Calculated properties

When CsO2Cl (C2/c) is calculated with PBEsol, the formation enthalpy is -0.77 eV per atom.
When cubic HgRhNiIn (#216) (lattice parameters set to MgRhNiIn values) is calculated with PBEsol, the density of states within about 0.2 eV of the Fermi energy is 0.596 states/eV per atom, the mean carrier speed at the Fermi energy is 4.804 10⁵ m/s and the largest local magnetic moment (spin contribution) is 0.000 Bohr magnetons.
We ran PET-MAD-S 1.6 (machine-learned potential) on rhombohedral KRhSSe (#160) and found that its lowest ω$_{opt}$(Γ) (< 0 if imaginary) is 105.7 cm⁻¹, its mean κ$_{lat}$ (T = 300 K) is 6.913 W/(m K), its κ$_{L}$ perpendicular to c at 300 K is 9.058 W/(m K), its c-axis κ$_{lat}$ at 300 K is 2.623 W/(m K) and its directionally averaged lattice thermal conductivity at 300 K without isotope scattering is 7.025 W/(m K).
When Nb10CoRh (C2/m) is calculated with LDA, the density of states within about 0.4 eV of the Fermi energy is 0.956 states/eV per atom.
We ran r²SCAN on cubic Ni$_{2}$AgSb (#225) and found that its density of states within about 0.2 eV of the Fermi energy is 0.522 states/eV per atom, its mean carrier speed at the Fermi energy is 6.200 10⁵ m/s, its free-carrier plasma energy averaged over all directions is 6.210 eV and its orientation-averaged ρλ product is 8.259 10⁻¹⁶ Ω m².
When trigonal La$_{2}$AgIn$_{3}$ (#156) is calculated with r²SCAN, the formation enthalpy is -0.63 eV per atom.
When hexagonal CdWN$_{2}$ (#186) (lattice parameters set to ZnWN$_{2}$ values) is calculated with HSE06, the lowest ω$_{opt}$(Γ) (< 0 if imaginary) is -56.08 cm⁻¹.
We ran PBEsol on rhombohedral ordered Cd$_{0.4}$Zn$_{0.6}$S$_{0.2}$Se$_{0.8}$ (#160) and found that its lowest ω$_{opt}$(Γ) (< 0 if imaginary) is 28.28 cm⁻¹.
We ran DD-RSH-CAM on trigonal Sr$_{2}$CdO$_{3}$ (#164) (lattice parameters set to Ca$_{2}$CdO$_{3}$ values) and found that its theoretical direct band gap is 5.945 eV.
When Hf6Nb2CrIn3 (Cmmm) is calculated with PBEsol, the formation enthalpy is -0.12 eV per atom.
When rhombohedral NaNCO (#160) (7.5 GPa) is calculated with r²SCAN, the direction-averaged hole mass m$_{h}$ (harmonic mean) is 1.880 m_e.
When monoclinic AgTaWMo (#6) is calculated with HSE06, the density of states within about 0.2 eV of the Fermi energy is 0.652 states/eV per atom and the mean carrier speed at the Fermi energy is 3.990 10⁵ m/s.
When tetragonal CsLiMgTe$_{2}$ (#119) is calculated with RS-DDH, the theoretical E$_{gap}$ is 3.68 eV.
We ran HSEsol on trigonal Pt$_{3}$Se$_{4}$Te$_{2}$ (#156) (+1.6% [11$\bar{2}$0] uniaxial strain) and found that its theoretical E$_{gap}$ is 0.00 eV.
When V2Ag2C (R-3m) is calculated with optB86b-vdW, the average volume per atom is 13.4 Å3/atom.
We ran PBEsol on TaRuAs (F-43m) (remark: doubtful) and found that its ε$_{∞}$ (isotropic average) is 19.98, its mean κ$_{lat}$ (T = 300 K) is 27.88 W/(m K), its directionally averaged lattice thermal conductivity at 300 K without isotope scattering is 28.40 W/(m K) and its orientationally averaged refractive index in the long-wavelength limit is 4.470.
When tetragonal ordered Mg$_{0.6}$Zn$_{0.4}$O (#139) (12 GPa) is calculated with rigid-ion Morse (force field), the average volume per atom is 8.8 Å3/atom.
When Ti2TaC2 (C2/c) is calculated with PBEsol, the bulk resistivity at room temperature is 21.4 μΩ·cm.
We ran HSE06 on CsMgBeCl5 (P1) (remark: doubtful: two programs disagree under PBEsol) and found that its unit-cell parameter a is 5.771 Å.
When hexagonal magnesium cyanamide (#194) (+2.25% [1$\bar{1}$00]/[11$\bar{2}$0] shear strain) is calculated with HSE06, the theoretical E$_{gap}$ is 4.88 eV.
We ran MS-PBEl on Sc3AlC (P63/mmc) (on the lattice of Sc3AlO) and found that its density of states within about 0.2 eV of the Fermi energy is 0.331 states/eV per atom.
When Sn2ZrSiO6 (R3) is calculated with HSE06, the theoretical direct band gap is 3.893 eV and the direction-averaged hole mass m$_{h}$ (harmonic mean) is 0.458 m_e.
We ran SevenNet-0 (machine-learned potential) on orthorhombic CuInSSe (#24) and found that its lowest ω$_{opt}$(Γ) (< 0 if imaginary) is 51.07 cm⁻¹.
We ran PET-MAD-S 1.6 (machine-learned potential) on CsLuO2 (R-3m) and found that its elastic stiffness c44 is 32.75 GPa, its Voigt-Reuss-Hill Poisson ratio ν$_{VRH}$ is 0.241, its polycrystalline P-wave velocity is 4.416 km s⁻¹, its transverse sound velocity v$_{t}$ of the polycrystalline aggregate is 2.581 km s⁻¹ and its Debye temperature from elastic wave velocities is 327.5 K.
We ran MACE-MPA-0 (machine-learned potential) on tetragonal V$_{2}$CO (#123) (remark: not the ground state; without LO-TO splitting) and found that its highest Γ-point phonon frequency is 447 cm⁻¹.
We ran DD-r2SCANH on monoclinic In$_{2}$HfCl$_{2}$Br$_{4}$ (#12) and found that its theoretical E$_{gap}$ is 4.30 eV.
We ran HSE06 on tetragonal tin diselenide (#122) (-4.5% [110] uniaxial strain) and found that its average volume per atom is 32.6 Å3/atom. Measurements on unstrained SnSe2 (P-3m1) find a volume of 25.74 Å³/atom (diffraction).
We ran PBEsol on Nb2C (P-3m1) (-1.2% uniaxial strain along [0001]) and found that its density of states within about 0.2 eV of the Fermi energy is 0.517 states/eV per atom, its mean carrier speed at the Fermi energy is 3.041 10⁵ m/s, its strain energy per atom is 2.514 meV/atom and its uniaxial normal stress (compression negative) is -4.443 GPa.
We ran PET-OMAD-S (machine-learned potential) on B2NP (P-4m2) (at 2 GPa) and found that its average volume per atom is 8.6 Å3/atom.
We ran HSE06+D3(BJ) on Al2Ge (P-3m1) and found that its lowest ω$_{opt}$(Γ) (< 0 if imaginary) is 201.7 cm⁻¹.
When tetragonal BaPb$_{2}$SnTe$_{4}$ (#123) is calculated with HSE06, the electron band mass is 0.15 m_e.
When orthorhombic ordered Ga$_{0.5}$In$_{0.5}$N (#31) (lattice parameters set to ScInN$_{2}$ values) is calculated with TPSSh, the theoretical E$_{gap}$ is 0.45 eV. Experiment gives Ga0.5In0.5N (alloy, wurtzite, P63mc) a band gap of 1.75 eV (film, 295 K, optical absorption).